Calculated properties

crystal, symmetry, system, functional, remark, result, measured
NbO, Pm-3m, -, AM05, -, electronic density of states near the Fermi level (within about 0.2 eV) 0.378 states/eV per atom; G_Hill 160.3 GPa; E_VRH 400.0 GPa; elastic stiffness coefficient c11 589.0 GPa; elastic stiffness coefficient c12 101.8 GPa; elastic stiffness coefficient c44 120.4 GPa, -
TiMo3CN3, P3m1, "+2.25% shear, axes [1-100] and [0001]", MS2, -, electronic density of states near the Fermi level (within about 0.2 eV) 0.311 states/eV per atom, -
K2CoNiO4, P-3m1, -, DFT-PBE, doubtful, electronic density of states near the Fermi level (within about 0.2 eV) 0.287 states/eV per atom; spin polarization around the Fermi energy 72.89 %, -
V4CN3, P3m1, -, DFT-r2SCAN, -, electronic density of states near the Fermi level (within about 0.2 eV) 0.686 states/eV per atom, -
P, Cmce, "biaxial ε_∥ = +0.8%, (010) plane", PBE+D3(BJ), -, electronic density of states near the Fermi level (within about 0.2 eV) 0.041 states/eV per atom; E_strain 1.077 meV atom⁻¹; half-trace of the in-plane stress tensor (compression negative) 1.338 GPa, -
L12-ordered Fe3Pd, -, -, BLYP, -, electronic density of states near the Fermi level (within about 0.2 eV) 1.226 states/eV per atom; average Fermi velocity 2.912 10⁵ m/s; spin polarization around the Fermi energy -76.93 %; highest spin magnetic moment among all atomic sites 2.810 Bohr magnetons, -
SbVTe4, -, "two-dimensional crystal, -1.5% in-plane uniaxial strain perpendicular to the shortest lattice vector", DFT-PBEsol, -, electronic density of states near the Fermi level (within about 0.2 eV) 0.567 states/eV per atom; spin polarization around the Fermi energy 40.73 %; highest spin magnetic moment among all atomic sites 1.220 Bohr magnetons, -
KCu4O3, P4/mmm, -, SCAN, -, electronic density of states near the Fermi level (within about 0.2 eV) 0.594 states/eV per atom, -
GeGa2Te4, -, two-dimensional crystal, DFT-PBE, doubtful, electronic density of states near the Fermi level (within about 0.2 eV) 0.225 states/eV per atom, -
Pt2NiCu, P-6m2, -, DFT-PBE, -, electronic density of states near the Fermi level (within about 0.2 eV) 1.380 states/eV per atom; average Fermi velocity 2.670 10⁵ m/s; spin polarization around the Fermi energy -65.95 %; highest spin magnetic moment among all atomic sites 0.807 Bohr magnetons; free-carrier plasma energy averaged over all directions 5.699 eV; basal-plane Drude plasma energy ħω_p 6.418 eV, -
NiPt, R-3m, -, DFT (LDA), -, electronic density of states near the Fermi level (within about 0.2 eV) 1.615 states/eV per atom; average Fermi velocity 3.175 10⁵ m/s; spin polarization around the Fermi energy -51.81 %; highest spin magnetic moment among all atomic sites 0.662 Bohr magnetons, "Ni0.5Pt0.5 (alloy, Fm-3m): ordered moment 0.28 μB (for Ni, magnetic diffuse neutron scattering)"
HfSnS2Se2, -, "sheet, -0.8% biaxial strain in its plane", vdW-DF-C09, -, electronic density of states near the Fermi level (within about 0.2 eV) 0.177 states/eV per atom; E_strain 1.320 meV atom⁻¹; average in-plane stress (tensile positive) -0.671 N/m, -
TaNb2Ru3, P4/mmm, "biaxial ε_∥ = -1.2%, (100) plane", DFT-r2SCAN, -, electronic density of states near the Fermi level (within about 0.2 eV) 0.964 states/eV per atom, -
Co6Cu, R-3m, "biaxial ε_∥ = -1%, (0001) plane", DFT-PBEsol, -, electronic density of states near the Fermi level (within about 0.2 eV) 0.961 states/eV per atom; spin polarization around the Fermi energy -66.86 %; highest spin magnetic moment among all atomic sites 1.648 Bohr magnetons; E_strain 3.553 meV atom⁻¹; half-trace of the in-plane stress tensor (compression negative) -5.466 GPa, -
DyAl2, Fd-3m, -, RPBE, -, electronic density of states near the Fermi level (within about 0.2 eV) 2.111 states/eV per atom; spin polarization around the Fermi energy -76.31 %; highest spin magnetic moment among all atomic sites 5.046 Bohr magnetons, "ordered moment 9.1 μB (C15, for Dy, neutron diffraction)"
ordered PdGe0.5Si0.5, Pmc2_1, -, DFT-PBEsol, -, electronic density of states near the Fermi level (within about 0.2 eV) 0.276 states/eV per atom, -
ordered Nb0.5Ta0.5W, P4/mmm, -, DFT-PBEsol, -, electronic density of states near the Fermi level (within about 0.2 eV) 0.648 states/eV per atom; average Fermi velocity 7.033 10⁵ m/s; G_Hill 84.26 GPa; E_VRH 228.1 GPa; elastic stiffness coefficient c11 367.8 GPa; elastic stiffness coefficient c12 219.7 GPa, -
Zr2NiZnAl2, C2/m, "biaxial ε_∥ = -3%, (001) plane", DFT (LDA), -, electronic density of states near the Fermi level (within about 0.2 eV) 0.644 states/eV per atom, -
gamma-CuTi-type TiAg, -, "biaxial ε_∥ = +1.5%, (001) plane", DFT-r2SCAN, -, electronic density of states near the Fermi level (within about 0.2 eV) 0.391 states/eV per atom, -
CdMn4S5, R-3m, -0.75% biaxial strain in the (0001) plane, PW91, -, electronic density of states near the Fermi level (within about 0.2 eV) 0.441 states/eV per atom; spin polarization around the Fermi energy -14.56 %; highest spin magnetic moment among all atomic sites 4.147 Bohr magnetons, -
RuFe2Pt, P4/mmm, -, RPBE, not the ground state, electronic density of states near the Fermi level (within about 0.2 eV) 1.545 states/eV per atom; spin polarization around the Fermi energy -25.03 %; highest spin magnetic moment among all atomic sites 2.963 Bohr magnetons, -
Hf2VO6, P-3m1, -, DFT-PBE, -, electronic density of states near the Fermi level (within about 0.2 eV) 0.325 states/eV per atom; spin polarization around the Fermi energy 100 %; highest spin magnetic moment among all atomic sites 1.061 Bohr magnetons, -
ordered W0.25Mo0.75N, Imm2, [001] axis strained uniaxially by -1.2%, DFT-PBE, -, electronic density of states near the Fermi level (within about 0.2 eV) 0.518 states/eV per atom, -
VReS2Se2, P3m1, -, DFT (LDA), -, electronic density of states near the Fermi level (within about 0.2 eV) 0.862 states/eV per atom; highest spin magnetic moment among all atomic sites 0.000 Bohr magnetons, -
CoFe, Cmmm, -, WC, -, electronic density of states near the Fermi level (within about 0.2 eV) 0.898 states/eV per atom; average Fermi velocity 3.511 10⁵ m/s; spin polarization around the Fermi energy -60.73 %; highest spin magnetic moment among all atomic sites 2.543 Bohr magnetons, "CoFe (Pm-3m): ordered moment 2.9 μB (for Fe, ordered alloy, neutron diffraction and magnetometer)"
ScGaP, P-62m, -, DFT-PBE, -, electronic density of states near the Fermi level (within about 0.2 eV) 0.382 states/eV per atom, -
CoNiGeSi, P21, "+2% biaxial strain in the (001) plane, other dimensions held", DFT-PBEsol, -, electronic density of states near the Fermi level (within about 0.2 eV) 0.477 states/eV per atom; half-trace of the in-plane stress tensor (compression negative) 7.472 GPa, -
MoGeSi, I4mm, -, DFT-PBEsol, doubtful, electronic density of states near the Fermi level (within about 0.2 eV) 0.125 states/eV per atom, -
Fe5Pt3Ni2, P4/mmm, -, DFT-PBEsol, -, electronic density of states near the Fermi level (within about 0.2 eV) 0.699 states/eV per atom; spin polarization around the Fermi energy -45.29 %; highest spin magnetic moment among all atomic sites 2.762 Bohr magnetons, -
AgCu, P3m1, "(11-20) in-plane biaxial strain of -2.25%, no out-of-plane cell relaxation", DFT (LDA), -, electronic density of states near the Fermi level (within about 0.2 eV) 0.265 states/eV per atom; average Fermi velocity 11.57 10⁵ m/s; half-trace of the in-plane stress tensor (compression negative) -9.073 GPa, -
PdAu2In3, R3m, external pressure of 2 GPa, DFT-r2SCAN, -, electronic density of states near the Fermi level (within about 0.2 eV) 0.373 states/eV per atom, -
Nb2CoCu, P4/mmm, -, DFT-PBE, -, electronic density of states near the Fermi level (within about 0.2 eV) 0.739 states/eV per atom; average Fermi velocity 3.608 10⁵ m/s; spin polarization around the Fermi energy 7.41 %; highest spin magnetic moment among all atomic sites 1.360 Bohr magnetons, -